First-principles data

Q: What does vdW-DF3-opt2 give for tetragonal TiCrN (No. 129)?
A: The volume is 10 Å³/atom.

Task: estimate the r2SCAN result for cubic BaSr3O4 (No. 221) (at 6 GPa).
Answer: volume 17 Å³/atom

Task: estimate the SOGGA11 result for trigonal Cd3HgSTe3 (No. 156) (-1.5% strain applied along the [11-20] axis).
Answer: volume 35 Å³/atom

Task: estimate the MS1 result for Rb2PdH6 (Fm-3m).
Answer: volume 18 Å³/atom

Q: What does GFN1-xTB (tight binding) give for tetragonal B2NP (No. 122) ((001)-plane biaxial strain: -1.2%)?
A: The volume is 9 Å³/atom.

Q: What does PBEsol give for CaPd2Ga3 (P6/mmm)?
A: The volume is 17 Å³/atom.

Q: What does LDA give for rhombohedral Bi3AsSe6 (No. 160) ((0001)-plane biaxial strain: +2%)?
A: The volume is 26 Å³/atom.

Q: What does SOGGA11 give for tetragonal LiAu2SbS4 (No. 82)?
A: The volume is 24 Å³/atom.

Q: What does r2SCAN give for rhombohedral GaIn6N2As5 (No. 160)?
A: The volume is 24 Å³/atom.

Q: What does MACE-MPA-0 (machine-learned potential) give for SnGeSeTe (P4mm) (at 3 GPa)?
A: The volume is 27 Å³/atom.

Task: estimate the PBEsol result for rhombohedral BiInSe2 (No. 166).
Answer: volume 27 Å³/atom

Task: estimate the PBEsol result for Ba3SrNb2O9 (P-3m1) (-1.2% biaxial strain in the (0001) plane).
Answer: volume 15 Å³/atom
In the lab, unstrained Ba3SrNb2O9 (P63/mmc) shows a volume of 16.33 Å³/atom (diffraction).

Q: What does MACE-MPA-0 (machine-learned potential) give for Ca3SbBr2Cl (P4/mmm)?
A: The volume is 32 Å³/atom.

Q: What does HSE06 give for tetragonal HfNb2CN2 (No. 107)?
A: The volume is 11 Å³/atom.

Q: What does WC give for cubic PbF3 (No. 225)?
A: The volume is 22 Å³/atom.

Q: What does r2SCAN give for monoclinic LuBrI2 (No. 11)?
A: The volume is 40 Å³/atom.